tetragonal HfZrN₂ in P4/mmm, No. 123 | PBEsol | lowest optical-branch frequency at the BZ center (negative for an imaginary mode) 177.6 cm^-1
trigonal Ga₂InP₃ in P3m1, No. 156 | GLLB-SC | conduction-band effective mass 0.12 m_e
cobalt(II) bromide, isolated sheet, +3% in-plane biaxial strain | PBEsol | mean nearest-neighbour distance 2.556 Å | distance between the outermost atomic planes 2.758 Å | minimum first-shell distance around Br 2.556 Å | longest Br bond length in the first coordination shell 2.556 Å
NiTi2 in Fm-3m | r2SCAN | atomic volume 16.4 Å³/atom; vs measured: NiTi2 (Fd-3m): volume = 14.94 Å³/atom (diffraction)
ScB5N6 in Cm | rev-vdW-DF2 | average of the 3 shortest interatomic distances from the Sc site 2.116 Å
cubic Ni₂CuO₄ in Fd3̄m, No. 227 | revTPSS | total magnetic moment per atom 0.14 μB per atom
AgBiO2 in P63/mmc | PBEsol (remark: doubtful) | static dielectric constant ε0 54.8
hexagonal Pb₃BPO₃ in P6₃/mmc, No. 194 | r2SCAN+rVV10 (remark: without LO-TO splitting) | highest Γ-point phonon frequency 1198 cm^-1
TiPdNi2Si4 in Pm, -3% biaxial strain in the (001) plane | PBE | mean density of states in a window of roughly ±0.2 eV centred on EF 0.529 states/eV per atom
rhombohedral AlGaP₂ in R3m, No. 160 | GFN1-xTB (tight binding) | atomic volume 21.9 Å³/atom
CdHgZnTe3 in P3m1, -0.8% uniaxial strain along [11-20] | PBE | unit-cell parameter a 4.590 Å | c lattice constant 11.28 Å | ρ_calc 6.181 g/cm^3 | mean nearest-neighbour distance 2.771 Å | minimum first-shell distance around Te 2.675 Å | longest Te bond length in the first coordination shell 2.865 Å
monoclinic Mo₃Ti₃Si₅ in Cm, No. 8 | PBEsol | E_f -0.13 eV/atom
hexagonal TaVC₂ in P6̄m2, No. 187 | PBE | atomic volume 10.2 Å³/atom
AlZrTaC3 in C2 | r2SCAN | mean density of states in a window of roughly ±0.4 eV centred on EF 0.149 states/eV per atom
tetragonal Pt₃Ir₃Ti₂B₂ in P4mm, No. 99, at a pressure of 12 GPa | PBE | unit-cell parameter a 3.863 Å | c lattice constant 9.283 Å | ρ_calc 15.34 g/cm^3 | mean nearest-neighbour distance 2.165 Å | minimum first-shell distance around Ir 1.941 Å | longest Ir bond length in the first coordination shell 2.085 Å
tetragonal InSc₂YN₄ in I4̄m2, No. 119 | PET-OMat-S (machine-learned potential) (remark: without LO-TO splitting) | highest Γ-point phonon frequency 495 cm^-1
cubic Co₃Nb in Pm3̄m, No. 221, keeping the NbIr₃ lattice | PET-OMat-S (machine-learned potential) | K0 64 GPa
rhombohedral Zn₇S₄Se₃ in R3m, No. 160, R3m configuration, 29% heteroatomic pairs | PBE | unit-cell parameter a 3.939 Å | c lattice constant 67.58 Å | ρ_calc 4.514 g/cm^3 | mean nearest-neighbour distance 2.388 Å
Ga5ScN6 in R3 | GFN1-xTB (tight binding) | elastic stiffness constant C44 32.57 GPa | polycrystalline Poisson's ratio ν (Hill average) 0.319 | longitudinal wave velocity of the polycrystalline aggregate 5.421 km/s | transverse wave speed cT in a polycrystalline solid 2.793 km/s | Debye temperature (elastic) 403.7 K
tetragonal MnPdSb in I4̄m2, No. 119 | WC (remark: not the ground state) | total magnetic moment per atom 0.00 μB per atom; vs measured: MnPdSb (C1b, F-43m): saturation moment per atom = 1.32 μB
rhombohedral Ga₂In₃P₄As in R3m, No. 160, -0.75% uniaxial strain parallel to [0001] | PBE | reciprocal of the direction-averaged inverse hole effective mass 0.105 m_e | total energy per atom referenced to zero strain 0.523 meV/atom | stress along the uniaxial loading direction (positive for tension) -0.850 GPa
tetragonal Sn₃ZnO₄ in P4mm, No. 99 | r2SCAN+rVV10 | reciprocal of the direction-averaged inverse hole effective mass 0.823 m_e
NbS2 in P-3m1 | LDA (remark: without LO-TO splitting) | highest Γ-point phonon frequency 406 cm^-1; vs measured: NbS2 (3-layer polytype, R3m): highest zone-centre phonon = 450 cm⁻¹ (Raman spectroscopy)
Li6CdCl8 in Fm-3m | PBE | calculated VBM–CBM gap 4.29 eV